Calculated properties

(0001)-oriented Ba3MgSi2O8 surface [No. 164]; r²SCAN (remark: may be polar); specific surface energy 1.89 J m-2
Ca2Ni3O8 [No. 166]; r2SCAN+U+rVV10; B0 149 GPa
MgGa2N2 [No. 156]; r²SCAN; modulus of rigidity 60 GPa; tensile modulus 156 GPa
lithium metathioborate [No. 122]; HSE; magnetization M 0.00 μB per atom
MgTa2N4 [No. 227]; r²SCAN; modulus of rigidity 118 GPa; tensile modulus 300 GPa
Mo7Al6B28 [No. 175]; r²SCAN; magnetization M 0.00 μB per atom
zinc hydroxide [No. 19]; HSE; calculated min. direct gap 4.99 eV
Hf2SiC [No. 194]; r²SCAN; volume 15.4 Å^3/atom
L12 Pt3Sn [No. 221]; r²SCAN; calculated density 17.92 g/cc; signed distance to the hull of all other phases (positive above) -48 meV/atom; energy of cohesion 5.47 eV/atom; electronic density of states at the Fermi level N(EF) 0.30 per eV per atom
magnesium metasilicate [No. 2]; NEVPT2; E(³T_2) of Ni²⁺ 0.87 eV; ³T1(F) crystal-field transition energy of divalent nickel 1.55 eV; energy of the ³T_1(³P) absorption band of Ni²⁺ 3.20 eV
(110)-oriented GeP2N4 surface [No. 33]; r2SCAN+rVV10; ionization potential 5.99 eV
MgWO4 [C2/m], (110) surface; r²SCAN; ionization potential 7.09 eV
GaAl3O6 [No. 33]; HSE; magnetization M 0.00 μB per atom
(011)-oriented Ca3Sc4O9 surface [No. 38]; r²SCAN; specific surface energy 1.53 J m-2
ThCr2Si2-type SrPd2Sb2 [No. 139]; r²SCAN; magnetization M 0.00 μB per atom
(20-1)-oriented Fe7Ga3 surface [No. 12]; r²SCAN; work function Φ 4.50 eV
ScNi4Si [No. 65]; r²SCAN; modulus of rigidity 86 GPa; tensile modulus 223 GPa
WNi6Sn [No. 164]; r²SCAN; B0 216 GPa
Ba6Ti4O13(O2) [Pm]; HSE; calculated bandgap energy 2.78 eV
Hf2CuAl9 [No. 123]; r²SCAN; B0 109 GPa
Cu2NiTcO4 [No. 2]; r2SCAN+U; enthalpy of formation -1.18 eV/atom
(100)-oriented Na5WSbSe8 surface [No. 119]; r2SCAN+rVV10; specific surface energy 0.36 J m-2
(001)-oriented Mn2FeN3 surface [No. 15]; r²SCAN; specific surface energy 1.26 J m-2
CsSbSe2 [No. 15], Sn incorporated on the Sb sublattice (SnSb); the study of a defect (r2SCAN, against HSE06's band edges, with one trapped carrier's self-interaction removed); dopant defect formation energy with EF at the centre of the gap 0.77 eV
Tl2OsO5 [No. 14]; r²SCAN; volume 17.9 Å^3/atom
Sr4Se3S [No. 221]; r2SCAN+rVV10; volume 29.6 Å^3/atom
Ba2PdAs [No. 11]; r²SCAN; enthalpy of formation -0.93 eV/atom
Ti26Ta3Nb3N32 [No. 155]; r²SCAN; magnetization M 0.00 μB per atom
NaAsTe [R-3]; r²SCAN; magnetization M 0.00 μB per atom
germanium diselenide [No. 137]; r2SCAN+rVV10; magnetization M 0.00 μB per atom
SnS [Pmn21]; HSE06+D3; calculated min. direct gap 1.19 eV; bandgap calculated with spin–orbit coupling (SOC) 1.08 eV; calculated density 5.07 g/cc; signed distance to the hull of all other phases (positive above) 74 meV/atom [experimental value: SnS (GeS type, Pnma): density 5.19 g/cm³ (X-ray density, X-ray diffraction); SnS (Pnma): band gap 1.07 eV; SnS (alpha-SnS, orthorhombic Pnma): smallest direct gap 1.39 eV (single crystal, 27 K, spectroscopic ellipsometry)]
Sr2GaAl [No. 160]; r2SCAN+rVV10; magnetization M 0.00 μB per atom